Calculated properties

Ag3SiTe4 in Pmn2_1, (110) surface, 11.3 Å slab
functional: r2SCAN meta-GGA
work function Φ: 5.26 eV

TaIrRh in P6_3/mmc, (10-10) surface, 7.6 Å slab
functional: vdW-DF2
work function Φ: 3.92 eV

ZrTa8Nb2 in C2/m, (001) surface, 7.1 Å slab
functional: r2SCAN meta-GGA
work function Φ: 3.82 eV

MgYPd4Sn2 in R-3m, (10-10) surface, 6.7 Å film
functional: DFT-LDA
work function Φ: 4.14 eV

HfTi4MoN6 in C2/m, (100) surface, 9.1 Å slab
functional: r²SCAN+rVV10
work function Φ: 3.51 eV

ThC (thorium monocarbide), (001)-oriented slab, thickness ~8 Å, Nb replacing the outermost Th atoms
functional: HSE12s+SOC
work function Φ: 4.38 eV

Sr2As in I4/mmm, (100) surface, 4.8 Å slab
functional: BEEF-vdW
work function Φ: 2.49 eV

TaAu5 in P-62m, (10-10) surface, 12.8 Å film
functional: r²SCAN+SOC
work function Φ: 5.22 eV

LaCu2P2 in P4/nmm, (100) surface, 8.4 Å slab
functional: DFT-LDA
work function Φ: 4.25 eV

FeSi2 in P4/mmm, (001) surface, 5.1 Å film
functional: DFT (PBEsol)
work function Φ: 5.24 eV
experiment: FeSi2 (Cmce): work function 4.7 eV (film, ultraviolet photoelectron spectroscopy)

Au8Ag, (110) film, about 12 Å thick ({100} on the underlying cubic axes), with Pd for the outermost Au
functional: r2SCAN meta-GGA
work function Φ: 4.99 eV

PuRu in Pm-3m, (110) surface, 9.4 Å film
functional: DFT-LDA
remark: doubtful
work function Φ: 3.33 eV

La2NiGa6 in Fm-3m, (111) surface, 20.4 Å slab
functional: r²SCAN+rVV10
work function Φ: 4.05 eV

SrZn2Al5 in Immm, (010) surface, 18.3 Å slab
functional: r²SCAN+SOC
work function Φ: 4.04 eV

Mn3Pt in Pm-3m, (111) surface, 8.3 Å slab
functional: mBEEF
remark: doubtful
work function Φ: 4.78 eV

BaIr4Si4 in I4/m, (001) surface, 8.2 Å film
functional: DFT (PBEsol)
work function Φ: 4.52 eV

HfNbWC3 in P3m1, (11-20) surface, 7.9 Å slab
functional: HSE06 hybrid DFT
work function Φ: 3.73 eV

Au2In6Sn in P-3m1, (10-10) surface, 12.1 Å film
functional: r2SCAN meta-GGA
work function Φ: 4.12 eV

La2AsSe in I41/amd, (001) surface, 6.1 Å film
functional: rev-vdW-DF2
remark: doubtful
work function Φ: 2.94 eV

PdZn5 in Cmmm, (010) surface, 17.3 Å slab
functional: N12
work function Φ: 4.11 eV

Nb2Mo3 in C2/m, (100) surface, 6.5 Å slab
functional: DFT (PBEsol)
work function Φ: 3.60 eV

Ir2Ni in Pnma, (001) surface, 11.8 Å slab
functional: DFT (PBEsol)
work function Φ: 5.15 eV

Nb6Mn7 in R-3m, (10-11) surface, 4.1 Å slab
functional: DFT (PBEsol)
work function Φ: 3.84 eV

ordered Hf0.5Zr0.5STe in P2/m, two-dimensional structure, 2 layers thick
functional: DFT-LDA
work function Φ: 5.34 eV